DFT results

When the (110) face of BiNiIn (space group F-43m) (6.7 Å slab) is calculated with PBEsol+DMFT, the largest lasting moment of a d shell in the paramagnet is 0.079 μB, the largest instantaneous moment of a d shell is 0.964 μB and the mass enhancement of the quasiparticles is 1.213.
We ran HSE06 on PdRb<sub>2</sub>H<sub>4</sub> (space group P4<sub>2</sub>/mnm) (remark: doubtful: it includes the strain energy of another functional's geometry) and found that its formation energy is -0.35 eV/atom.
When Fr5Br2I3 (space group C2/m) is calculated with PBEsol (remark: doubtful), the hole mass (harmonic mean over directions) is 1.641 m_e.
When a neutral missing Fe atom (v<sub>Fe</sub>) (site 3 of 3) in Fe<sub>3</sub>Sc (space group R-3m) (36-atom host supercell, Fe-rich regime) is calculated with PBEsol, the formation energy is 2.36 eV.
When MnGa6 (space group Cmcm) is calculated with r2SCAN+SOC, the density of states within about 0.4 eV of the Fermi level is 0.291 states/eV per atom.
When the (110) face of AuSrP (space group P2<sub>1</sub>3) (9.3 Å slab) is calculated with PBEsol+D3, the theoretical smallest direct gap is 0.872 eV.
When the (001) face of Pt<sub>2</sub>Fe (space group I4/mmm) (11.3 Å slab) is calculated with HSE12s, the theoretical band gap is 0.00 eV.
We ran LDA on a (0001) film of CoNi2 (about 12 Å thick ({111} on the underlying cubic axes), with Cu for the outermost Ni) and found that its net magnetic moment is 0.75 μB/atom.
We ran r²SCAN on the (101) face of AlW<sub>4</sub>Ta<sub>5</sub> (space group P4/mmm) (9.6 Å slab) and found that its density of states within about 0.2 eV of the Fermi level is 0.680 states/eV per atom.
When a neutral S antisite on the Se site (S<sub>Se</sub>) (site 2 of 4) in Sn<sub>5</sub>S<sub>6</sub>Se<sub>4</sub> (space group P3m1) (cell size N<sub>atoms</sub> = 45) is calculated with HISS, the theoretical widest gap near the Fermi level is 1.551 eV and the theoretical gap between filled and empty levels is 1.551 eV. When undoped SnS1.2Se0.8 (alloy, P-3m1) is measured, the band gap is 1.71 eV (300 K, piezoreflectance).
When Ga substituting for vanadium (Ga<sub>V</sub>) (site 3 of 3) in V<sub>3</sub>BaO<sub>8</sub> (space group P2<sub>1</sub>/m) (1 of 12 replaced) is calculated with r²SCAN, the net spin moment of the cell is 2 μB and the largest spin moment on one atom is 0.690 μB.
When AlGaAg<sub>2</sub>O<sub>4</sub> (space group I-4) is calculated with CAM-B3LYP, the theoretical band gap is 5.15 eV.
We ran SevenNet-0 (machine-learned potential) on GaAl<sub>3</sub>Mn<sub>3</sub>YO<sub>12</sub> (space group R-3) (remark: not the ground state) and found that its shear modulus (Hill average) is 102.3 GPa, its Young's modulus (Hill average) is 258.5 GPa, its highest zone-centre vibration of the computed cell is 623.1 cm⁻¹, its energy of mixing from YMn3Al4O12 and YMn3Ga4O12 in the Im-3 structure is 1.577 meV/atom, its Poisson's ratio (Hill average) is 0.263 and its longitudinal speed of sound in a polycrystal is 7.911 km/s.
We ran PBEsol on Au substituting for Zn (Au<sub>Zn</sub>) (site 1 of 2) in ZnInBr<sub>3</sub> (space group P1) (1 of 6 replaced) and found that its lattice constant a is 6.327 Å, its lattice constant b is 6.661 Å, its lattice constant c is 8.389 Å, its mean distance from the doped site to its 4 nearest neighbours is 2.966 Å and its change in volume per atom is -3.131 %.
When Cu substituting for Co (site 4 of 5) in Co5Pd2Ni (space group R3m) (20% Cu) is calculated with r²SCAN, the density of states within about 0.4 eV of the Fermi level is 0.882 states/eV per atom, the spin polarisation near the Fermi level is -66.60 %, the net spin moment of the cell is 8.873 μB and the largest spin moment on one atom is 2.057 μB.
We ran HSE06 on Ga substituting for Cu (Ga<sub>Cu</sub>) in stannite HgCu<sub>2</sub>GeS<sub>4</sub> (1 of 10 replaced) and found that its theoretical widest gap near the Fermi level is 0.830 eV and its theoretical gap between filled and empty levels is 0.000 eV. Experiment gives undoped HgCu2GeS4 (high-temperature orthorhombic, Pmn21) a band gap of 1.6 eV.